Within MEAM (force field), CoAl6 (C2/m) (remark: without LO-TO splitting) is found to have a highest zone-center phonon of 355 cm⁻¹. SnZrS₄ (Imma, no. 74) was studied in MACE-MPA-0+D3(BJ) (machine-learned potential) (remark: without LO-TO splitting), where its highest zone-center phonon equals 328 cm⁻¹. Within MACE-MPA-0 (machine-learned potential), KCuMnS2 (I-4m2) (remark: without LO-TO splitting) is found to have a highest zone-center phonon of 253 cm⁻¹. Al₂InSc₂N₅ (C2/m, no. 12) was studied in GGA-PBEsol (remark: without LO-TO splitting), where its highest zone-center phonon equals 698 cm⁻¹. Within Stillinger-Weber (force field), Zn₂HgCd₂S₅ (R3m, no. 160) (remark: without LO-TO splitting) is found to have a highest zone-center phonon of 447 cm⁻¹. Within PBE+D3(BJ), MoPI (P6₃mc, no. 186) (remark: without LO-TO splitting) is found to have a highest zone-center phonon of 392 cm⁻¹. AgCoSi₄ (R3̄m, no. 166) was studied in SevenNet-0 (machine-learned potential) (remark: doubtful: it relaxed to a cell whose proportions differ from the given one's by over 8%; without LO-TO splitting), where its highest zone-center phonon equals 401 cm⁻¹. CoMnB₄ (Pmm2, no. 25) was studied in MACE-MPA-0 (machine-learned potential) (remark: doubtful: it relaxed to a cell whose proportions differ from the given one's by over 8%; without LO-TO splitting), where its highest zone-center phonon equals 797 cm⁻¹. MoNbCN (P6₃mc, no. 186) was studied in GGA-PBE (remark: without LO-TO splitting), where its highest zone-center phonon equals 664 cm⁻¹. Within GGA-PBEsol, Hf2Ta3C5 (Immm) (remark: without LO-TO splitting) is found to have a highest zone-center phonon of 656 cm⁻¹. FeCrAs (P4/nmm, no. 129) was studied in GGA-PBEsol (remark: doubtful; without LO-TO splitting), where its highest zone-center phonon equals 331 cm⁻¹. Measurements on FeCrAs (P-62m) find a highest zone-centre phonon of 318 cm⁻¹ (295 K, polarised infrared reflectance). Within MACE-MPA-0 (machine-learned potential), Cd5S4Te (R3m) (remark: without LO-TO splitting) is found to have a highest zone-center phonon of 267 cm⁻¹. Sc₂YN₃ (I4/mmm, no. 139) was studied in AM05 (remark: without LO-TO splitting), where its highest zone-center phonon equals 590 cm⁻¹. ordered NiGe₀.₅Si₀.₅ (Pmc2₁, no. 26) was studied in MACE-MPA-0 (machine-learned potential) (remark: without LO-TO splitting), where its highest zone-center phonon equals 342 cm⁻¹. Within PET-MAD-S 1.6 (machine-learned potential), Sc4InN5 (C2/m) (remark: without LO-TO splitting) is found to have a highest zone-center phonon of 599 cm⁻¹. AgAu₄ (R3̄m, no. 166) was studied in EAM (force field) (remark: without LO-TO splitting), where its highest zone-center phonon equals 141 cm⁻¹. Within PET-OMAD-S (machine-learned potential), Ta2NbC3 (I4/mmm) (remark: without LO-TO splitting) is found to have a highest zone-center phonon of 636 cm⁻¹. Ta2NbGe6 (C222) was studied in PET-OMAD-S (machine-learned potential) (remark: without LO-TO splitting), where its highest zone-center phonon equals 255 cm⁻¹. SnCu₂Au (Ama2, no. 40) was studied in SevenNet-l3i5 (machine-learned potential) (remark: doubtful: it relaxed to a cell whose proportions differ from the given one's by over 8%; without LO-TO splitting), where its highest zone-center phonon equals 172 cm⁻¹. Within PET-OMat-S+D3(BJ) (machine-learned potential), GaCuI₄ (C2/m, no. 12) (remark: without LO-TO splitting) is found to have a highest zone-center phonon of 180 cm⁻¹. Within PET-OMat-S (machine-learned potential), CdPbTe₂ (R3̄m, no. 166) (remark: without LO-TO splitting) is found to have a highest zone-center phonon of 107 cm⁻¹. ordered HgS₀.₅Se₀.₅ (P3m1, no. 156) was studied in Stillinger-Weber (force field) (remark: without LO-TO splitting), where its highest zone-center phonon equals 339 cm⁻¹. Within SevenNet-l3i5+D3(BJ) (machine-learned potential), BiSb3Se4Te2 (Pm) (remark: without LO-TO splitting) is found to have a highest zone-center phonon of 186 cm⁻¹. Zr₂HfN₃ (P3̄m1, no. 164) was studied in GGA-PBE (remark: without LO-TO splitting), where its highest zone-center phonon equals 509 cm⁻¹.